First-principles data

formula	space group	measured	theory	remark	highest Γ-point phonon frequency [1/cm]
LiCl	P63/mmc	LiCl (Fm-3m): highest zone-centre phonon 201 cm⁻¹ (film, far-infrared transmission)	r2SCAN	without LO-TO splitting	323